Relaxed structures from a DFT study of Ge on Dy's site in Dy2O3 (Ia-3)

They can include metastable forms and reference structures, such as a clean host or a free molecule. Learned potentials proposed many of the starting structures, and made any amorphous part.

A periodic cell (Dy31GeO48, charge -1), relaxed in r2SCAN with forces of up to 0.21 eV/Å left:
80
Lattice="0 0 -10.5989 0 10.5989 0 10.5989 0 0" pbc="T T T"
Ge 10.542 0.053 -10.544
O 3.81 1.376 -9.557
O 6.796 3.925 -9.563
O 1.495 6.664 -9.562
O 9.019 9.177 -9.472
O 9.572 1.472 -9.254
O 1.042 3.801 -9.237
O 6.34 6.789 -9.235
O 4.28 9.118 -9.222
O 6.681 1.053 -9.107
O 3.929 4.256 -9.107
O 9.224 6.321 -9.118
O 1.386 9.523 -9.068
Dy 5.301 2.647 -8.302
Dy 10.587 7.974 -8.31
Dy 2.299 5.3 -7.964
Dy 7.608 5.296 -7.964
Dy 2.986 10.594 -7.966
Dy 8.288 10.592 -7.96
Dy 0.007 2.639 -7.621
Dy 5.303 7.952 -7.616
O 1.373 1.048 -6.799
O 9.225 4.245 -6.811
O 3.927 6.339 -6.808
O 6.67 9.554 -6.795
O 4.257 1.5 -6.673
O 6.342 3.802 -6.677
O 1.037 6.787 -6.685
O 9.557 9.1 -6.658
O 9.107 1.38 -6.353
O 1.495 3.92 -6.356
O 6.796 6.669 -6.352
O 3.807 9.223 -6.354
Dy 2.643 2.295 -5.298
Dy 7.952 2.988 -5.304
Dy 5.298 5.3 -5.305
Dy 10.594 5.294 -5.314
Dy 2.639 7.606 -5.319
Dy 7.951 8.291 -5.301
Dy 5.291 10.595 -5.301
Dy 10.597 10.597 -5.303
O 6.788 1.371 -4.267
O 3.796 3.929 -4.263
O 9.089 6.654 -4.277
O 1.487 9.226 -4.31
O 1.036 1.49 -3.938
O 9.554 3.802 -3.937
O 4.253 6.801 -3.936
O 6.337 9.095 -3.938
O 3.921 1.037 -3.811
O 6.667 4.251 -3.809
O 1.373 6.329 -3.83
O 9.223 9.552 -3.807
Dy 5.287 2.641 -2.999
Dy 0.013 7.946 -3.004
Dy 7.612 0.005 -2.652
Dy 2.99 5.311 -2.651
Dy 8.295 5.296 -2.655
Dy 2.287 10.572 -2.621
Dy 0.008 2.629 -2.304
Dy 5.299 7.956 -2.306
O 9.167 1.132 -1.567
O 1.378 4.275 -1.499
O 6.666 6.337 -1.512
O 1.195 8.953 -1.487
O 3.961 9.576 -1.496
O 6.323 1.501 -1.377
O 4.252 3.806 -1.383
O 9.548 6.795 -1.388
O 1.521 1.394 -1.083
O 6.803 9.226 -1.053
O 9.104 3.945 -1.039
O 3.814 6.672 -1.045
Dy 5.305 -0.001 -0.003
Dy 7.966 2.299 -0.025
Dy 2.64 2.982 -0.015
Dy 0.003 5.309 -0.013
Dy 5.299 5.297 -0.009
Dy 7.954 7.609 -0.005
Dy 2.631 8.298 -0.001

A periodic cell (Dy31GeO48, atomic moments summing to 0.9 μB), relaxed in r2SCAN with forces of up to 0.10 eV/Å left:
80
Lattice="0 0 -10.5989 0 10.5989 0 10.5989 0 0" pbc="T T T"
Dy 7.98 2.271 -10.59
Dy 2.639 2.981 -10.582
O 3.822 1.378 -9.554
O 6.807 3.921 -9.56
O 1.494 6.693 -9.564
O 9.164 9.267 -9.642
O 9.64 1.432 -9.27
O 1.046 3.822 -9.223
O 6.348 6.806 -9.237
O 4.227 9.108 -9.232
O 1.329 9.641 -9.169
O 6.692 1.037 -9.106
O 3.927 4.254 -9.099
O 9.228 6.37 -9.111
Dy 5.312 2.653 -8.295
Dy 0.01 7.98 -8.33
Dy 2.98 0.019 -7.961
Dy 7.612 5.305 -7.958
Dy 8.326 10.588 -7.983
Dy 2.305 5.313 -7.948
Dy 0.019 2.64 -7.62
Dy 5.292 7.955 -7.616
O 1.377 1.047 -6.779
O 9.234 4.25 -6.808
O 3.924 6.351 -6.794
O 6.676 9.557 -6.811
O 4.253 1.502 -6.673
O 6.35 3.807 -6.676
O 1.04 6.808 -6.68
O 9.56 9.103 -6.696
O 9.107 1.369 -6.373
O 6.79 6.673 -6.354
O 3.792 9.235 -6.352
O 1.501 3.928 -6.346
Dy 5.298 0 -5.302
Dy 10.598 -0.001 -5.302
Dy 2.652 2.306 -5.288
Dy 7.954 2.985 -5.308
Dy 5.298 5.299 -5.302
Dy 10.598 5.299 -5.302
Dy 2.642 7.613 -5.296
Dy 7.944 8.292 -5.315
O 6.804 1.364 -4.252
O 3.806 3.925 -4.25
O 9.095 6.67 -4.258
O 1.489 9.229 -4.231
O 1.036 1.495 -3.908
O 9.556 3.79 -3.924
O 4.246 6.791 -3.928
O 6.343 9.097 -3.931
O 3.92 1.041 -3.793
O 6.672 4.247 -3.81
O 1.363 6.349 -3.796
O 9.219 9.552 -3.825
Dy 5.304 2.643 -2.988
Dy 10.578 7.959 -2.984
Dy 8.291 5.285 -2.656
Dy 2.27 0.011 -2.62
Dy 2.984 5.293 -2.646
Dy 7.616 10.578 -2.643
Dy 10.586 2.618 -2.274
Dy 5.285 7.945 -2.309
O 1.368 4.228 -1.492
O 6.669 6.343 -1.504
O 3.904 9.562 -1.498
O 9.266 0.959 -1.436
O 6.37 1.49 -1.372
O 4.249 3.793 -1.366
O 9.55 6.776 -1.381
O 0.958 9.165 -1.335
O 1.431 1.331 -0.96
O 9.102 3.905 -1.04
O 3.789 6.677 -1.044
O 6.775 9.22 -1.05
Dy 5.298 0 -0.003
Ge 10.597 0 -0.002
Dy 5.298 5.299 -0.002
Dy 10.597 5.299 -0.002
Dy 7.958 7.617 -0.022
Dy 2.617 8.327 -0.014
